Calculated properties

Al1 N5 Sc4 in Immm, orthorhombic; PET-OMAD-S (machine-learned potential) (remark: without LO-TO splitting); ω<sub>max</sub>(Γ): 696 cm^-1
3R-MoSe<sub>2</sub>; DFT (LDA) (remark: without LO-TO splitting); ω<sub>max</sub>(Γ): 348 cm^-1 [experiment: MoSe2 (monolayer, P63/mmc): highest zone-centre phonon = 355.1 cm⁻¹ (monolayer, 4 K, near-resonant Raman)]
At1 Bi1 S1 in P2<sub>1</sub>/m, monoclinic, +1.5% uniaxial strain along [100]; PET-MAD-S 1.6+D3(BJ) (machine-learned potential) (remark: without LO-TO splitting); ω<sub>max</sub>(Γ): 250 cm^-1
Hf1 S2 Se4 Zr2 in P3m1, trigonal; rVV10 (remark: without LO-TO splitting); ω<sub>max</sub>(Γ): 304 cm^-1
C3 Hf2 Ti1 in I4/mmm, tetragonal; DFT-r2SCAN (remark: without LO-TO splitting); ω<sub>max</sub>(Γ): 712 cm^-1
Br1 F5 in Cmc2<sub>1</sub>, orthorhombic, at 1.5 GPa; r2SCAN+D3(BJ) (remark: without LO-TO splitting); ω<sub>max</sub>(Γ): 679 cm^-1
As3 Ga5 In1 Sb3 in P3m1, trigonal, +2.4% biaxial strain in the (0001) plane; PET-MAD-S 1.6 (machine-learned potential) (remark: without LO-TO splitting); ω<sub>max</sub>(Γ): 256 cm^-1
Bi1 Mg2 O6 Sb1 in R-3, rhombohedral; DFT-PBEsol (remark: without LO-TO splitting); ω<sub>max</sub>(Γ): 637 cm^-1
In3AlP2As2 in Amm2; PET-MAD-S 1.6 (machine-learned potential) (remark: without LO-TO splitting); ω<sub>max</sub>(Γ): 356 cm^-1
Ba2 Hf1 S2 Se2 in I4/mmm, tetragonal, +2.4% biaxial strain in the (001) plane; SG4 (remark: without LO-TO splitting); ω<sub>max</sub>(Γ): 310 cm^-1
YScAg4 in C2/m, +1.5% biaxial strain in the (010) plane; SevenNet-0 (machine-learned potential) (remark: without LO-TO splitting); ω<sub>max</sub>(Γ): 202 cm^-1
CdHg3Te4 in P-4m2, on the lattice of MgHg3Te4; PBEsol+D3(BJ) (remark: without LO-TO splitting); ω<sub>max</sub>(Γ): 159 cm^-1
TiSiO4 in I-4; MACE-MPA-0 (machine-learned potential) (remark: without LO-TO splitting); ω<sub>max</sub>(Γ): 964 cm^-1
Al6 Ga2 Ru1 in P-62m, hexagonal; PET-OMat-S (machine-learned potential) (remark: without LO-TO splitting); ω<sub>max</sub>(Γ): 315 cm^-1
B1 Ca3 O3 Sb1 in P6<sub>3</sub>/mmc, hexagonal; PET-OMat-S (machine-learned potential) (remark: without LO-TO splitting); ω<sub>max</sub>(Γ): 1227 cm^-1
Bi1 Sb2 Sc1 Se2 Te4 in Pm, monoclinic, +1.5% biaxial strain in the (010) plane, other dimensions held; PET-MAD-S 1.6+D3(BJ) (machine-learned potential) (remark: without LO-TO splitting); ω<sub>max</sub>(Γ): 225 cm^-1
B1 Ca1 Mg2 N3 in P6<sub>3</sub>/mmc, hexagonal, -1.5% biaxial strain in the (0001) plane; SOGGA (remark: without LO-TO splitting); ω<sub>max</sub>(Γ): 1727 cm^-1
α-PtO<sub>2</sub> in P6<sub>3</sub>mc, hexagonal, +1% biaxial strain in the (0001) plane; rev-vdW-DF2 (remark: without LO-TO splitting); ω<sub>max</sub>(Γ): 566 cm^-1 [experiment: unstrained PtO2 (α, P-3m1): highest zone-centre phonon = 560 cm⁻¹ (Eg, highest of Raman-active modes only, Raman scattering)]
Ag1 Au1 Nb10 in C2/m, monoclinic; MACE-MPA-0 (machine-learned potential) (remark: without LO-TO splitting); ω<sub>max</sub>(Γ): 196 cm^-1
Ag1 Cd1 Ge1 Na1 O4 in I-4, tetragonal, on the lattice of NaAgCdPbO4; DFT-r2SCAN (remark: without LO-TO splitting); ω<sub>max</sub>(Γ): 665 cm^-1
Al1 Fe3 in Fm-3m, cubic, +3.6% biaxial strain in the (111) plane; DFT-PBEsol (remark: without LO-TO splitting); ω<sub>max</sub>(Γ): 372 cm^-1
Fr2CuCl5 in P4/mmm; DFT-r2SCAN (remark: without LO-TO splitting); ω<sub>max</sub>(Γ): 294 cm^-1
Mn1 O6 Sn1 Sr2 in I4/m, tetragonal, -2.4% biaxial strain in the (001) plane; DFT-HSE06 (remark: without LO-TO splitting); ω<sub>max</sub>(Γ): 833 cm^-1
Cr1 Pb4 in Im-3m, cubic; DFT (LDA) (remark: not the ground state; without LO-TO splitting); ω<sub>max</sub>(Γ): 193 cm^-1
Au1 La1 O2 in R-3m, rhombohedral; DFT-r2SCAN (remark: without LO-TO splitting); ω<sub>max</sub>(Γ): 638 cm^-1
Ir1 Mg1 P1 in P-6m2, hexagonal; SevenNet-l3i5 (machine-learned potential) (remark: without LO-TO splitting); ω<sub>max</sub>(Γ): 249 cm^-1
CoPtGe in F-43m; DFT-PBEsol (remark: without LO-TO splitting); ω<sub>max</sub>(Γ): 262 cm^-1
AlInSbBi in Pmm2; DFT-r2SCAN (remark: without LO-TO splitting); ω<sub>max</sub>(Γ): 297 cm^-1
Mg1 Pd1 Pt4 Sb1 in P4/mmm, tetragonal; DFT-PBEsol (remark: without LO-TO splitting); ω<sub>max</sub>(Γ): 277 cm^-1
La2PtPdP2 in P-6m2, -1% biaxial strain in the (0001) plane; PET-OMat-S (machine-learned potential) (remark: without LO-TO splitting); ω<sub>max</sub>(Γ): 275 cm^-1
HfTiNbAu in P4mm; SevenNet-l3i5 (machine-learned potential) (remark: doubtful: it relaxed to a cell whose proportions differ from the given one's by over 8%; without LO-TO splitting); ω<sub>max</sub>(Γ): 240 cm^-1
Ag1 In2 Pt1 in P4/mmm, tetragonal; DFT-PBEsol (remark: without LO-TO splitting); ω<sub>max</sub>(Γ): 166 cm^-1